{"compound": "tetragonal NiCo2Fe", "space_group": "P4mm, No. 99", "method": "DFT-PBE", "a-axis length [Å]": 2.504, "c [Å]": 7.089, "mass density [g cm⁻³]": 8.683, "average nearest-neighbor distance [Å]": 2.475}
{"compound": "rhombohedral NbTaAg2O6", "space_group": "R3, No. 146", "system": "at 6 GPa", "method": "DFT-PBEsol", "a-axis length [Å]": 5.427, "c [Å]": 13.67, "mass density [g cm⁻³]": 8.367, "average nearest-neighbor distance [Å]": 2.021, "average distance from the Ag site to its 6 nearest neighbors [Å]": 2.540}
{"compound": "tetragonal Zr2CaBaO6", "space_group": "P4/mmm, No. 123", "system": "at 8 GPa", "method": "DFT-PBE", "a-axis length [Å]": 4.111, "c [Å]": 8.215, "mass density [g cm⁻³]": 5.453, "average nearest-neighbor distance [Å]": 2.209, "minimum first-shell distance around O [Å]": 2.009, "maximum distance from O to its first-shell neighbors [Å]": 2.099}
{"compound": "weberite-type TaY3O7", "space_group": "C222_1, No. 20", "system": "biaxially strained by +3% in the (001) plane", "method": "DFT-PBEsol", "a-axis length [Å]": 7.690, "unit-cell edge length b [Å]": 10.75, "c [Å]": 7.254, "mass density [g cm⁻³]": 6.199, "average nearest-neighbor distance [Å]": 2.107, "minimum first-shell distance around Ta [Å]": 1.931, "lab value": "TaY3O7 (C2221): a = 7.424, b = 10.476, c = 7.452 Å (diffraction, on the paper's own axes)"}
{"compound": "Pb2SnGeS4", "system": "sheet", "method": "DFT (LDA)", "a-axis length [Å]": 3.973, "unit-cell edge length b [Å]": 4.153, "average nearest-neighbor distance [Å]": 2.559, "out-of-plane distance between the outermost atoms [Å]": 8.305}
{"compound": "rhombohedral ordered EuGa0.5Al1.5", "space_group": "R-3m, No. 166", "method": "DFT-PBEsol", "a-axis length [Å]": 5.575, "c [Å]": 13.79, "mass density [g cm⁻³]": 6.103, "average nearest-neighbor distance [Å]": 2.950, "minimum first-shell distance around Eu [Å]": 3.267, "maximum distance from Eu to its first-shell neighbors [Å]": 3.469}
{"compound": "trigonal ZrHf3S4Se4", "space_group": "P3m1, No. 156", "system": "biaxially strained by +1.6% in the (0001) plane", "method": "PBE+D3(BJ)", "a-axis length [Å]": 7.447, "c [Å]": 5.874, "mass density [g cm⁻³]": 6.303, "average nearest-neighbor distance [Å]": 2.592, "minimum first-shell distance around Hf [Å]": 2.544, "maximum distance from Hf to its first-shell neighbors [Å]": 2.684}
{"compound": "monoclinic ordered Zr0.5Ti0.5O2", "space_group": "P2_1/c, No. 14", "method": "DFT-PBEsol", "a-axis length [Å]": 5.608, "unit-cell edge length b [Å]": 4.745, "c [Å]": 5.621, "mass density [g cm⁻³]": 4.899, "average nearest-neighbor distance [Å]": 1.968, "∠(a, c) of the conventional cell [degrees]": 113.0, "lab value": "Zr0.5Ti0.5O2 (orthorhombic, Pbcn): density 5.15 g/cm³ (theoretical density from unit cell)"}
{"compound": "Pt3NiGeSi3", "space_group": "Pm", "method": "DFT (r2SCAN)", "a-axis length [Å]": 5.522, "unit-cell edge length b [Å]": 3.555, "c [Å]": 5.972, "mass density [g cm⁻³]": 11.34, "average nearest-neighbor distance [Å]": 2.399, "∠(a, c) of the conventional cell [degrees]": 90.58}
{"compound": "Mg4STe3", "space_group": "P-4m2", "method": "DFT-PBE", "a-axis length [Å]": 4.479, "c [Å]": 12.43, "mass density [g cm⁻³]": 3.412, "average nearest-neighbor distance [Å]": 2.698, "minimum first-shell distance around S [Å]": 2.537, "maximum distance from S to its first-shell neighbors [Å]": 2.537}
{"compound": "TaW2O8", "space_group": "Amm2", "system": "-0.8% uniaxial strain along [010]", "method": "DFT-PBEsol", "a-axis length [Å]": 3.804, "unit-cell edge length b [Å]": 6.495, "c [Å]": 10.30, "mass density [g cm⁻³]": 8.834, "average nearest-neighbor distance [Å]": 1.912, "minimum first-shell distance around O [Å]": 1.893}
{"compound": "tetragonal Al2CoNb", "space_group": "P4/mmm, No. 123", "method": "DFT-PBEsol", "a-axis length [Å]": 3.839, "c [Å]": 3.824, "mass density [g cm⁻³]": 6.064, "average nearest-neighbor distance [Å]": 2.709, "minimum first-shell distance around Al [Å]": 2.709, "maximum distance from Al to its first-shell neighbors [Å]": 2.714}
{"compound": "hexagonal InCuCo", "space_group": "P6_3/mmc, No. 194", "method": "DFT-PBEsol", "a-axis length [Å]": 4.310, "c [Å]": 5.194, "mass density [g cm⁻³]": 9.430, "average nearest-neighbor distance [Å]": 2.525}
{"compound": "monoclinic NiPt3Ge2Si2", "space_group": "Pm, No. 6", "method": "DFT-PBEsol", "a-axis length [Å]": 5.559, "unit-cell edge length b [Å]": 3.570, "c [Å]": 5.964, "mass density [g cm⁻³]": 11.86, "average nearest-neighbor distance [Å]": 2.391, "∠(a, c) of the conventional cell [degrees]": 90.06}
{"compound": "hexagonal SiC", "space_group": "P-6m2, No. 187", "system": "relaxed from P-6m2", "method": "rev-vdW-DF2", "a-axis length [Å]": 3.097, "c [Å]": 6.644, "mass density [g cm⁻³]": 2.412, "average nearest-neighbor distance [Å]": 1.788, "minimum nearest-neighbour distance for Si [Å]": 1.788, "lab value": "SiC (phase not stated): density 3.2 g/cm³ (fibre)"}
{"compound": "Sr2AgAuBi2", "space_group": "P-6m2", "method": "DFT-PBE", "a-axis length [Å]": 4.915, "c [Å]": 8.855, "mass density [g cm⁻³]": 8.048, "average nearest-neighbor distance [Å]": 3.091}